{"formula": "ZnCd₃Te₄", "sg": "No. 121", "xc": "HSE06+D3", "volume [Å³/atom]": 31.9}
{"formula": "Zr₅ScN₄", "sg": "No. 12", "xc": "DFT-r2SCAN", "volume [Å³/atom]": 14.5}
{"formula": "Mg₄SiS₆", "sg": "No. 9", "xc": "DFT-HSE06", "volume [Å³/atom]": 21.6}
{"formula": "spinel Fe₂CdO₄", "xc": "r2SCAN+U", "volume [Å³/atom]": 11.9}
{"formula": "La5Se7", "sg": "C2/m", "xc": "DFT-r2SCAN", "volume [Å³/atom]": 30.4}
{"formula": "Heusler Cu2HfAl", "sg": "Fm-3m", "xc": "DFT-r2SCAN", "volume [Å³/atom]": 14.6}
{"formula": "RbSb", "sg": "No. 19", "experimental value": "volume = 42.17 Å³/atom (diffraction)", "xc": "DFT-HSE06", "volume [Å³/atom]": 43.8}
{"formula": "Rh₄SrSi₃", "sg": "No. 123", "xc": "DFT-r2SCAN", "volume [Å³/atom]": 16.6}
{"formula": "HgCuAgGeTe₄", "sg": "No. 82", "xc": "r2SCANh", "volume [Å³/atom]": 30.2}
{"formula": "SmRbS₂", "sg": "No. 166", "experimental value": "volume = 28.34 Å³/atom (293 K, diffraction)", "xc": "r2SCAN+rVV10", "volume [Å³/atom]": 28.2}
{"formula": "CaNiSi3", "sg": "I4mm", "xc": "DFT-r2SCAN", "volume [Å³/atom]": 15.9}
{"formula": "GaFe₁₅Ge₄", "sg": "No. 123", "xc": "DFT-r2SCAN", "volume [Å³/atom]": 12.2}
{"formula": "ZnLiKO₂", "sg": "No. 12", "xc": "r2SCAN+rVV10", "volume [Å³/atom]": 12.5}
{"formula": "In₄Pd₃Li", "sg": "No. 229", "xc": "DFT-r2SCAN", "volume [Å³/atom]": 17.5}
{"formula": "AlGaCaSe₄", "sg": "No. 82", "xc": "r2SCAN+rVV10", "volume [Å³/atom]": 25.7}
{"formula": "lithium niobate-type ZnGeO₃", "xc": "r2SCAN+rVV10", "volume [Å³/atom]": 9.4}
{"formula": "AgTi₂C", "sg": "No. 194", "xc": "DFT-r2SCAN", "volume [Å³/atom]": 14.1}
{"formula": "PdBiS", "sg": "No. 198", "xc": "DFT-r2SCAN", "volume [Å³/atom]": 21.3}
{"formula": "Al₅RuMn₄", "sg": "No. 83", "xc": "DFT-r2SCAN", "volume [Å³/atom]": 13.8}
{"formula": "CaCN₂", "sg": "No. 166", "experimental value": "volume = 14.54 Å³/atom (diffraction)", "xc": "optB86b-vdW", "volume [Å³/atom]": 14.3}
{"formula": "Au2SnO3", "sg": "P212121", "xc": "DFT-HSE06", "volume [Å³/atom]": 16.6}
{"formula": "PdSe2", "sg": "C2/c", "experimental value": "PdSe2 (Pbca): volume = 21.20 Å³/atom (diffraction)", "xc": "DFT-r2SCAN", "volume [Å³/atom]": 21.0}
{"formula": "Zn₂MgSe₃", "sg": "No. 44", "xc": "r2SCAN+rVV10", "volume [Å³/atom]": 23.6}
{"formula": "Cu2Mg(PO4)2", "sg": "P21/c", "xc": "DFT-HSE06", "volume [Å³/atom]": 12.2}
{"formula": "Mn5Ga2Si", "sg": "I4/mmm", "xc": "DFT-r2SCAN", "volume [Å³/atom]": 12.8}
{"formula": "Cd₂GeO₄", "sg": "No. 95", "experimental value": "Cd2GeO4 (Pnma): volume = 13.54 Å³/atom (diffraction)", "xc": "DFT-HSE06", "volume [Å³/atom]": 12.5}
{"formula": "HgAgAsO₄", "sg": "No. 43", "xc": "DFT-r2SCAN", "volume [Å³/atom]": 14.4}
{"formula": "Sb₂Te₃", "sg": "No. 12", "experimental value": "Sb2Te3 (R-3m): volume = 31.97 Å³/atom (302 K, diffraction)", "xc": "optB86b-vdW", "volume [Å³/atom]": 32.4}
{"formula": "FeCuNa₂O₄", "sg": "No. 10", "xc": "DFT-HSE06", "volume [Å³/atom]": 10.3}
{"formula": "Sc₃Sb₂Te", "sg": "No. 139", "xc": "DFT-r2SCAN", "volume [Å³/atom]": 25.4}
{"formula": "IrRu₂ErB₂", "sg": "No. 65", "xc": "DFT-r2SCAN", "volume [Å³/atom]": 13.0}
{"formula": "CdMgSe₂", "sg": "No. 115", "xc": "DFT-r2SCAN", "volume [Å³/atom]": 27.4}